Calculated properties

With r2SCANh, we obtain for B2 ZrCo (Pm-3m) a Zr spin moment of 0.34 μB and a Co spin moment of 1.73 μB.
With vdW-DF2, we obtain for intermetallic ZrAu2 (I4/mmm) a Zr spin moment of 0.15 μB.
With revPBE, we obtain for C15 ZrCo2 (Fd-3m) a Zr spin moment of 0.19 μB and a Co spin moment of 0.72 μB.
With rev-vdW-DF2, we obtain for L12 AlZr3 a Zr spin moment of 0.00 μB.
With revPBE+D3, we obtain for C15 ZrFe2 (Fd-3m) a Zr spin moment of 0.38 μB and a Fe spin moment of 1.83 μB. In the lab, it shows an ordered moment of 0.32 μB (for Zr, opposite to the moments of iron, at 4.2 K, by polarised neutron diffraction, on a single crystal) and an ordered moment of 1.56 μB (MgCu2 type, for Fe).
Calculations on zirconium(III) chloride (P6_3/mcm) with PBE0 yield a Zr spin moment of 0.27 μB.
With revTPSS, we obtain for AuBe5-type ZrNi5 (F-43m) a Zr spin moment of 0.02 μB and a Ni spin moment of 0.36 μB.
Calculations on cubic Laves phase Zn2Zr with DFT (PBEsol) yield a Zr spin moment of 0.48 μB.
Calculations on intermetallic Zr2Co (I4/mcm) with vdW-DF3-opt2 yield a Zr spin moment of 0.00 μB and a Co spin moment of 0.00 μB.